Computed values

DFT-r2SCAN run on MgCdZnS3 [P63mc, No. 186] finished: density = 3.667 g/cm³, avg. NN distance rNN = 2.408 angstrom, unit cell dimension a = 3.987 angstrom, c lattice constant = 19.62 angstrom, average distance from the S site to its 4 nearest neighbors = 2.447 angstrom
DFT-r2SCAN run on SrCa3Li2 [P4mm, No. 99] finished: ρ(300 K) = 11.6 μΩ-cm
DFT-PBEsol run on NbW [Fd-3m, No. 227], -3% strain along the [001] axis, no transverse cell relaxation (remark: without LO-TO splitting) finished: top zone-centre optical mode = 266 cm⁻¹
rev-vdW-DF2 run on HfSnSSe3 [P3m1, No. 156] finished: C13 = 9.49 GPa, C33 = 30.49 GPa, C44 = 9.05 GPa, VRH Poisson's ratio = 0.230
DFT-PBEsol run on AlGaP2O8 [C2, No. 5] finished: static εr = 4.4
DFT-PBEsol run on SrPtF [R-3m, No. 166], same cell size and shape as BaPtF finished: average DOS within approximately ±0.2 eV of the Fermi level = 0.394 states/eV per atom
SevenNet-l3i5 (machine-learned potential) run on Tl2SnPbBr6 [R3, No. 146] finished: mean atomic volume = 39.9 Å3/atom
PET-OMat-S (machine-learned potential) run on Ga2AlP2As [P-3m1, No. 164] finished: formation energy = -0.12 eV per atom
DFT-r2SCAN run on CaCuGa6 [P4/mmm, No. 123] finished: mean atomic volume = 18.3 Å3/atom
DFT-HSE06 run on AlSb3Nb4O16 [P1, No. 1] (remark: doubtful: the cell isn't fully relaxed; without LO-TO splitting) finished: top zone-centre optical mode = 970 cm⁻¹
DFT-PBEsol run on Lu2AlInO6 [P21/c] finished: effective mass of electrons = 0.37 m_0
DFT-PBEsol run on BaMoO4 [I41/amd, No. 141] finished: Hill-averaged shear modulus GH = 14.96 GPa, polycrystalline Young's modulus (Hill) = 41.23 GPa, C11 = 99.25 GPa, C12 = 18.94 GPa, C13 = 35.24 GPa
DFT-r2SCAN run on In3AlN4 [Pm] finished: formation energy = -0.42 eV per atom
DFT-PBEsol run on Ag5InF8 [C2/m, No. 12] finished: unit cell dimension a = 9.687 angstrom, unit cell dimension b = 7.383 angstrom, c lattice constant = 7.076 angstrom, density = 6.135 g/cm³, avg. NN distance rNN = 2.202 angstrom, conventional-cell β = 120.4 degrees
N12 run on MgGaAlSe2STe [P1, No. 1] finished: mean atomic volume = 25.8 Å3/atom
PET-OMat-S (machine-learned potential) run on InGaAlP3 [Pmm2] finished: mean atomic volume = 22.6 Å3/atom
TASK run on γ-Ni2SiO4, -1.5% isotropic strain within the (111) plane finished: net spin moment = 0.57 μB per atom
DFT-r2SCAN run on KGaGeSeS3 [P1, No. 1] finished: formation energy = -0.83 eV per atom
DFT-r2SCAN run on Ag2SnGeBr6 [R3] (remark: doubtful: this method may have relaxed the cell to another structure than the given one) finished: mean atomic volume = 32.4 Å3/atom
DFT-HSE06 run on Ca3Zr2TiN6 [C2/m] finished: computed direct band gap = 2.054 eV, orientationally averaged effective hole mass (harmonic average) = 0.387 m_0
PET-OMat-S+D3(BJ) (machine-learned potential) run on LiTiRuSb [F-43m, No. 216] finished: mean atomic volume = 14.8 Å3/atom
DFT-HSE06 run on In3Ga [Pm-3m, No. 221] finished: computed Eg = 0.00 eV
PET-OMAD-S (machine-learned potential) run on Pd4Al7In [P-43m, No. 215] finished: bulk modulus = 114 GPa
DFT-HSE06 run on W2CuNi [Pmm2, No. 25] finished: computed Eg = 0.00 eV
DFT-PBEsol run on Hf2Co3Al [Cmmm, No. 65] finished: mean atomic volume = 14.0 Å3/atom
HSE06+D3 run on TeP2O6F2 [P-3, No. 147] finished: lowest optical-branch frequency at the BZ center (negative for an imaginary mode) = 23.47 cm⁻¹
DFT-HSE06 run on Pt2B [P63/mmc, No. 194], +2.25% isotropic strain within the (0001) plane (remark: without LO-TO splitting) finished: top zone-centre optical mode = 479 cm⁻¹
DFT-HSE06 run on NaCu2VSe4 [P-42m, No. 111], same cell size and shape as AgCu2VSe4 finished: computed direct band gap = 2.106 eV
EDIP (force field) run on open-framework Si (Si24) [Cmcm, No. 63] finished: lowest optical-branch frequency at the BZ center (negative for an imaginary mode) = 17.46 cm⁻¹
DFT-r2SCAN run on wurtzite CdTe [P63mc], +1% uniaxial strain along [0001] finished: mean atomic volume = 35.4 Å3/atom [observed: unstrained CdTe (F-43m): volume 34.01 Å³/atom (diffraction)]
MACE-MPA-0 (machine-learned potential) run on Cr3Si-type Nb3Rh, +1% isotropic strain within the (111) plane finished: lowest optical-branch frequency at the BZ center (negative for an imaginary mode) = 99.69 cm⁻¹
r2SCAN50 run on SnCd4SeTe4 [R3m] finished: mean atomic volume = 34.9 Å3/atom